First-principles data

Calculations on Pb$_2$In in I4/mmm, No. 139 with SCAN yield a near-Fermi-level density of states (DOS, window half-width ≈ 0.2 eV) of 0.513 states/eV per atom and an avg. Fermi velocity v$_F$ of 12.20 10⁵ m/s.
With PBEsol, we obtain for SnSi2O6 in C2 (+2% uniaxial strain along [001]) an energy relative to the unstrained structure of 0.865 meV/atom and an applied uniaxial stress (σ > 0 for tension) of 1.204 GPa.
Calculations on ZnSiN2 in P3m1 with LDA yield a harmonic average of the effective mass of holes over crystal directions of 0.743 m_e.
With LDA, we obtain for ZnGeO$_3$ (zinc metagermanate) in C2/m, No. 12 (remark: doubtful: it includes the strain energy of another functional's geometry) a formation energy from the elements of -1.86 eV atom⁻¹.
Calculations on CaPt$_2$Cd in Fm$\bar{3}$m, No. 225 with r2SCAN yield a minimum optical phonon frequency ω$_{min}$ at the Γ point (imaginary modes negative) of 66.83 cm-1.
Calculations on BaPbTiSnO$_6$ in P4$_2$/mmc, No. 131 (-2.4% strain applied along the [001] axis) with HSE06 yield a calculated E$_{gap}$ of 4.08 eV.
With PBEsol, we obtain for BaCaHf$_2$O$_6$ in P4/mmm, No. 123 (remark: doubtful) a harmonic average of the effective mass of holes over crystal directions of 1.272 m_e.
With PBEsol, we obtain for In3BAs4 in R3m a near-Fermi-level density of states (DOS, window half-width ≈ 0.2 eV) of 0.059 states/eV per atom.
In the lab, TiO2 (P42/mnm) shows a band gap of 3.0 eV (rutile, direct). With GW (G₀W₀@PBE), we obtain for rutile titania (remark: doubtful: the step to a band edge, which was taken from another method's bands, may not hold here) a calculated E$_{gap}$ of 3.06 eV.
Calculations on a sheet of In$_2$GaAlSe$_6$ (ε$_{biax}$ = +1.5% in plane) with revPBE+D3(BJ) yield a calculated minimum vertical band gap of 1.185 eV.
Calculations on a sheet of PtTe$_2$ (platinum ditelluride) with PBE yield an electron affinity (EA) of 4.03 eV.
With PBE, we obtain for GdLaRu$_4$Si$_4$ in Cmmm, No. 65 (+1% isotropic strain within the (010) plane) a near-Fermi-level density of states (DOS, window half-width ≈ 0.2 eV) of 0.518 states/eV per atom, an electron spin polarization in an energy window around E$_F$ of -4.37 % and a maximum site-projected spin moment of 6.965 Bohr magnetons.
Calculations on HfSSe in P3m1, No. 156 with rev-vdW-DF2 yield an electron effective mass of 0.51 m_e.
With PBE, we obtain for FePd$_2$PtNi$_4$ in P4mm, No. 99 (+2.25% strain applied along the [001] axis) a unit-cell parameter a of 3.718 angstrom, a c lattice constant of 7.475 angstrom, a density of 11.23 g cm⁻³, an average nearest-neighbor distance ⟨d$_{NN}$⟩ of 2.553 angstrom, a smallest first-neighbour distance of platinum of 2.595 angstrom and a longest Pt bond length in the first coordination shell of 2.797 angstrom.
With PBEsol, we obtain for VNbO4 in Cmmm (+1% biaxial strain in the (001) plane) a V/N of 10.9 Å³/atom.
Calculations on W$_2$MoSi$_6$ in C2/m, No. 12 with PBEsol yield a unit-cell parameter a of 8.451 angstrom, a b-axis lattice constant of 3.198 angstrom, a c lattice constant of 9.606 angstrom, a density of 8.737 g cm⁻³, an average nearest-neighbor distance ⟨d$_{NN}$⟩ of 2.592 angstrom and a conventional-cell β of 112.3 degrees.
Calculations on NbW$_3$ in Cmmm, No. 65 (+3% isotropic strain within the (001) plane) with MACE-MPA-0 (machine-learned potential) yield a V/N of 17.0 Å³/atom.
With PBE+U, we obtain for Gd$_2$Mn$_{12}$As$_7$ in P$\bar{6}$, No. 174 a calculated E$_{CBM}$ − E$_{VBM}$ over the mesh k-points only (may exceed the true E$_g$, taken as 0 if below 0.1 eV) of 0.00 eV.
As measured, unstrained V3Si (Pm-3n) has a volume of 13.24 Å³/atom (diffraction). Calculations on A15 V3Si in Pm-3n (-1% biaxial strain in the (111) plane) with PET-OMat-S (machine-learned potential) yield a V/N of 12.8 Å³/atom.
In the lab, unstrained YAgTe2 (tetragonal, AgGdTe2 type, P-421m) shows a density of 6.45 g/cm³ (X-ray). In the lab, unstrained YAgTe2 (low-temperature tetragonal, P-421m) shows a = 7.149, c = 4.593 Å (powder XRD). Calculations on YAgTe$_2$ in P$\bar{4}$2$_1$m, No. 113 (+2% strain applied along the [110] axis) with PBEsol yield a unit-cell parameter a of 7.006 angstrom, a c lattice constant of 4.633 angstrom, a density of 6.601 g cm⁻³, an average nearest-neighbor distance ⟨d$_{NN}$⟩ of 2.894 angstrom, a smallest first-neighbour distance of yttrium of 2.965 angstrom and a longest Y bond length in the first coordination shell of 3.156 angstrom.
Experimentally, Pt (Fm-3m) has a density of 21.45 g/cm³ (pure). Calculations on bcc platinum with PBEsol yield a density of 21.32 g cm⁻³, an average nearest-neighbor distance ⟨d$_{NN}$⟩ of 2.702 angstrom, a unit-cell parameter a of 3.120 angstrom and a d$_{min}$(Pt–any atom) of 2.702 angstrom.
Calculations on ScGaB2N4 in Amm2 with MACE-MPA-0 (machine-learned potential) yield a Hill-averaged shear modulus G$_H$ of 60.95 GPa, a polycrystalline Young's modulus (Hill) of 167.7 GPa, a Poisson's ratio from the Hill-averaged bulk and shear moduli of 0.375, a longitudinal sound velocity v$_l$ (polycrystalline) of 8.348 km s⁻¹, a transverse sound velocity v$_t$ of the polycrystalline aggregate of 3.730 km s⁻¹ and a Debye temperature from elastic constants of 599.8 K.
With PBE, we obtain for BaSrNb$_2$O$_6$ in Fm$\bar{3}$m, No. 225 (-2.25% isotropic strain within the (001) plane) a calculated E$_{gap}$ of 0.00 eV.
With PBEsol, we obtain for HfZr3 in P63/mmc (+1.6% biaxial strain in the (0001) plane, other dimensions held) (remark: doubtful) an energy relative to the unstrained structure of 7.976 meV/atom.
Calculations on Zn$_2$Cd$_2$SeTe$_3$ in R3m, No. 160 (-1.2% isotropic strain within the (0001) plane) with PBE yield a V/N of 30.7 Å³/atom.
Calculations on BaGeSi in R3m with PET-OMAD-S (machine-learned potential) yield a formation energy from the elements of -0.35 eV atom⁻¹.
Calculations on AlB3N3P in Imm2 (at 1.5 GPa) with HSE06@PBE yield a calculated E$_{gap}$ of 1.78 eV.
With PBEsol, we obtain for HfTi$_3$O$_8$ in C2/m, No. 12 a calculated E$_{gap}$ of 1.94 eV.
With r2SCAN, we obtain for Sr$_2$HfTiO$_6$ in I4/m, No. 87 a formation energy from the elements of -3.54 eV atom⁻¹.
Calculations on AgInSn in P3m1, No. 156 (lattice fixed to that of CuInSn) with PBE yield an average nearest-neighbor distance ⟨d$_{NN}$⟩ of 2.820 angstrom and an Ag-site bond length averaged over the 6 nearest neighbours of 2.822 angstrom.
Calculations on PbCdS$_2$ in P3m1, No. 156 with PBE yield a harmonic average of the effective mass of holes over crystal directions of 0.794 m_e.
With optB88-vdW, we obtain for InAlN2 in R-3m (+0.5% biaxial strain in the (0001) plane) an energy relative to the unstrained structure of 0.756 meV/atom and a half-trace of the in-plane stress tensor (compression negative) of 2.204 GPa.